Simulation summary

hybrid DFT (HSE06) run on NaNbN2 (No. 166) finished: volume per atom = 11.8 Å³/atom
DFT (r2SCAN) run on VMn4FeC2 (No. 2) finished: volume per atom = 10.4 Å³/atom
DFT (r2SCAN) run on CaCuZnMnSe4 (No. 8) finished: volume per atom = 23.1 Å³/atom
DFT (r2SCAN) run on fluorite-type PtSn2 finished: volume per atom = 22.7 Å³/atom; vs expt.: volume 22.25 Å³/atom (diffraction)